Computed values

At the PET-OMat-S (machine-learned potential) level, LaSc2RuO6 [R3] (+2.25% shear strain between [0001] and [1-100]) shows an energy relative to the unstrained cell of 1.018 meV/atom and a shear stress of 1.068 GPa.

According to PET-MAD-S 1.6 (machine-learned potential), V3WC4 [P-3m1] (remark: without LO-TO splitting) has a top optical phonon of 710 cm⁻¹.

At the PBE level, rock-salt NdS shows a density of states within about 0.2 eV of the Fermi level of 1.823 states/eV per atom, a mean Fermi velocity of 1.300 10⁵ m/s, a spin polarisation near the Fermi level of 84.45 % and a largest spin moment on one atom of 3.361 μB.

At the PET-MAD-S 1.6 (machine-learned potential) level, a sheet of HfO2 (isotropic in-plane strain of -1.2%) shows an energy relative to the unstrained cell of 5.685 meV/atom and a mean in-plane stress, positive in tension of -2.559 N/m.

According to PBEsol, CuAl2-type CrSb2 (antiferromagnetic order between adjacent (100) planes) has a volume of 19 Å³ per atom. In experiments on CrSb2 (Pnnm), the volume is 22.59 Å³/atom (diffraction).

According to PBEsol, AlLa3C [Pm-3m] (lattice fixed to that of La3InC) has a density of states within about 0.2 eV of the Fermi level of 0.805 states/eV per atom.

At the PBEsol level, ZnFe [Pm-3m] shows a volume of 12 Å³ per atom.

According to PET-OMat-S (machine-learned potential), Al2CoCu [I4/mmm] has a lowest optical phonon at the zone centre (negative if imaginary) of 130.5 cm⁻¹.

At the PBE+D3(BJ) level, CdSnO2 [P4mm] (at 3 GPa) (remark: doubtful) shows a lattice constant a of 3.938 Å, a lattice constant c of 4.048 Å, a mean distance to the nearest neighbour of 2.207 Å, a shortest distance from Sn to its first shell of neighbours of 2.199 Å and a longest distance from Sn to its first shell of neighbours of 2.199 Å.

According to PBEsol, a sheet of WS2 has a lattice constant a of 3.146 Å, a mean distance to the nearest neighbour of 2.400 Å, a height between the outermost atoms of 3.137 Å, a shortest distance from W to its first shell of neighbours of 2.400 Å and a longest distance from W to its first shell of neighbours of 2.400 Å.

At the PET-OMAD-S (machine-learned potential) level, SnTl2Ca [P4/mmm] shows an energy of formation of -0.3 eV per atom.

According to HSE03, 2H-NiAgO2 [P63/mmc] has a net moment of 0.2 μB per atom.

According to LDA, ordered Cd0.5Zn0.5Se [R3m] ((0001) in-plane biaxial strain of -1%) (remark: without LO-TO splitting) has a top optical phonon of 222 cm⁻¹.

At the GLLB-SC level, a sheet of Sn2Ge2Se5S3 (isotropic in-plane strain of +1.2%) shows a theoretical band gap of 1.0 eV.

According to PET-MAD-S 1.6 (machine-learned potential), ScAgNa2F6 [Fm-3m] has a lowest optical phonon at the zone centre (negative if imaginary) of -140.0 cm⁻¹.

At the LAK level, SnCdO3 [R32] shows a theoretical band gap of 1.2 eV. In the lab, SnCdO3 (Pnma) shows a band gap of 3.0 eV (powder).